First-principles data

AlGa3P3Sb in Pmm2, neutral point defect P_Sb, 32-atom cell / HSEsol+SOC / computed largest E_g near the Fermi energy: 1.310 eV / computed HOMO-LUMO gap: 1.310 eV
TlGeSbBr6 in P312, neutral point defect O_i, 27-atom cell / SG4 / computed largest E_g near the Fermi energy: 1.855 eV / computed HOMO-LUMO gap: 0.028 eV
Al3Ga3P4As2 in P-4m2, point defect Hg_Ga (next to 4 As), 1 in 12 / PBEsol / computed largest E_g near the Fermi energy: 0.883 eV / computed HOMO-LUMO gap: 0.000 eV
K3WO3F3 in R3, N substituting for O, 1 in 9 / PBEsol / computed largest E_g near the Fermi energy: 3.174 eV / computed HOMO-LUMO gap: 0.442 eV [measured: undoped K3WO3F3 (monoclinic, Cm): band gap = 4.3 eV (298 K)]
Te4O9 in R-3 / r2SCAN+rVV10 / computed largest E_g near the Fermi energy: 2.770 eV / computed HOMO-LUMO gap: 2.770 eV
Cs2AcLaS4 in P2/m, neutral La-on-Ac antisite, 32-atom cell / RS-DDH / computed largest E_g near the Fermi energy: 3.964 eV / computed HOMO-LUMO gap: 3.964 eV
SnSi6C7 in R3, point defect N_C (next to 3 Si), 4.76% N / HSE06 / computed largest E_g near the Fermi energy: 2.273 eV / computed HOMO-LUMO gap: 0.000 eV
cubic BaSnO3 in Pm-3m, Ca substituting for Sn, 1 in 8 / B3LYP / computed largest E_g near the Fermi energy: 3.258 eV / computed HOMO-LUMO gap: 0.000 eV [measured: undoped BaSnO3 (perovskite, Pm-3m): band gap = 3.1 eV]
triclinic CaGe2O5 / r2SCAN+D3(BJ) / computed largest E_g near the Fermi energy: 3.557 eV / computed HOMO-LUMO gap: 3.557 eV
Mo2WSe2Te4 in P-6m2 / HSE06 / computed largest E_g near the Fermi energy: 0.831 eV / computed HOMO-LUMO gap: 0.831 eV
ZnCd3Se3Te in Pmm2, neutral point defect V_Zn, 32-atom cell / HSE06 (remark: doubtful: the run may have ended in a false, metastable or unconverged electronic or spin state) / computed largest E_g near the Fermi energy: 1.435 eV / computed HOMO-LUMO gap: 0.000 eV
rhombohedral silver fulminate (AgNCO), point defect Gd_Ag, 8.33% Gd / HSE06 / computed largest E_g near the Fermi energy: 2.167 eV / computed HOMO-LUMO gap: 1.532 eV / total spin moment per cell: 7 μB / highest spin moment of any atom: 6.884 μB
CuRbC2 in P42/mmc, neutral point defect V_C, 32-atom cell / HSE06 / computed largest E_g near the Fermi energy: 2.620 eV / computed HOMO-LUMO gap: 2.620 eV / total spin moment per cell: 2 μB / highest spin moment of any atom: 0.735 μB
SnGeS2Se2 in P21/m, point defect Si_Sn, 1 in 4 / HSE06 / computed largest E_g near the Fermi energy: 0.801 eV / computed HOMO-LUMO gap: 0.801 eV
Ge2N2O in Cm, point defect Sn_Ge, 1 in 12 / LDA / computed largest E_g near the Fermi energy: 2.612 eV / computed HOMO-LUMO gap: 2.612 eV
SnTiTe4 in I-4, point defect Se_Te, 1 in 32 / r2SCAN50 / computed largest E_g near the Fermi energy: 2.727 eV / computed HOMO-LUMO gap: 2.727 eV
In5Ga3Se8 in P3m1, Zn substituting for In (site 5 of 5), 1 in 15 / HSE06+D3(BJ) / computed largest E_g near the Fermi energy: 0.682 eV / computed HOMO-LUMO gap: 0.000 eV
CdZn5Se6 in Cm, Te substituting for Se (site 1 of 6), 1 in 18 / DD-r2SCANH / computed largest E_g near the Fermi energy: 2.561 eV / computed HOMO-LUMO gap: 2.561 eV [measured: undoped CdZn5Se6 (alloy, F-43m): band gap = 2.43 eV (295 K, free-exciton photoluminescence)]
In5Ga3Se4S4 in P1 / HSE06+D3(BJ) / computed largest E_g near the Fermi energy: 1.617 eV / computed HOMO-LUMO gap: 1.617 eV
Al3P2As in Pm, neutral point defect P_Al (site 3 of 6), 48-atom cell / HSE06 / computed largest E_g near the Fermi energy: 0.972 eV / computed HOMO-LUMO gap: 0.548 eV
Ga8P5Sb3 in R3 / HSE06 / computed largest E_g near the Fermi energy: 0.243 eV / computed HOMO-LUMO gap: 0.243 eV
Ba2MgP2 in Cmc21, neutral P vacancy (8-fold site), 30-atom cell / HSE06 / computed largest E_g near the Fermi energy: 0.627 eV / total spin moment per cell: 1 μB / highest spin moment of any atom: 0.038 μB
Ta3YN6 in P21/m / WC / computed largest E_g near the Fermi energy: 0.514 eV / computed HOMO-LUMO gap: 0.514 eV
3R-CuScO2, point defect Te_Cu, 1 in 7 / DD-PBE0 (remark: doubtful: the run may have ended in a false, metastable or unconverged electronic or spin state) / computed largest E_g near the Fermi energy: 2.209 eV / total spin moment per cell: 0.250 μB / highest spin moment of any atom: 0.084 μB [measured: undoped CuScO2 (3-layer polytype, R-3m): optical gap = 3.88 eV (powder, UV-vis absorption spectra)]
Pb2LuSbO6 in C2/m, neutral point defect O_i, 30-atom cell / TPSSh (remark: doubtful: the cell's symmetry or starting geometry may have kept it from a lower structure) / computed largest E_g near the Fermi energy: 1.462 eV / computed HOMO-LUMO gap: 0.925 eV / total spin moment per cell: 2 μB / highest spin moment of any atom: 0.983 μB
PdK4P2S8 in P-1, point defect Te_S (site 4 of 4), 1 in 16 / RS-DDH / computed largest E_g near the Fermi energy: 3.310 eV / computed HOMO-LUMO gap: 3.310 eV
Hf3Al2Sr3O12 in R3, neutral point defect O_i, 40-atom cell / HSE06 (remark: doubtful: the cells may differ in a second way, such as a distortion that only some of them made, so their differences needn't come from the stated change) / computed largest E_g near the Fermi energy: 5.549 eV / computed HOMO-LUMO gap: 5.549 eV
NdH2O2Cl in P21/m / SCAN+rVV10 / computed largest E_g near the Fermi energy: 2.783 eV / computed HOMO-LUMO gap: 2.783 eV
InSiTe3 in P-31m / r2SCAN+rVV10 / computed largest E_g near the Fermi energy: 0.718 eV / computed HOMO-LUMO gap: 0.718 eV
Ac2FeN3 in Immm, O substituting for N (next to 2 Fe), 1 in 18 / M08-HX / computed largest E_g near the Fermi energy: 2.034 eV / computed HOMO-LUMO gap: 0.000 eV
As2S5 in C2/c, Se substituting for S (site 2 of 3), 10% Se / rVV10 / computed largest E_g near the Fermi energy: 0.781 eV / computed HOMO-LUMO gap: 0.781 eV [measured: undoped As2S5 (amorphous): optical gap = 2.2 eV (optical absorption edge)]
W2SSeTe2 in P3m1 / ωB97X / computed largest E_g near the Fermi energy: 4.376 eV / computed HOMO-LUMO gap: 4.376 eV